| compound | space group | case | method | remark | highest-frequency Γ mode without LO–TO splitting [cm-1] | expt. |
|---|---|---|---|---|---|---|
| zinc-blende CdTe | F-43m, No. 216 | under biaxial strain of +2% in the (001) plane | LDA | without LO-TO splitting | 147 | unstrained CdTe (F-43m): highest zone-centre phonon = 141 cm⁻¹ (Raman scattering) |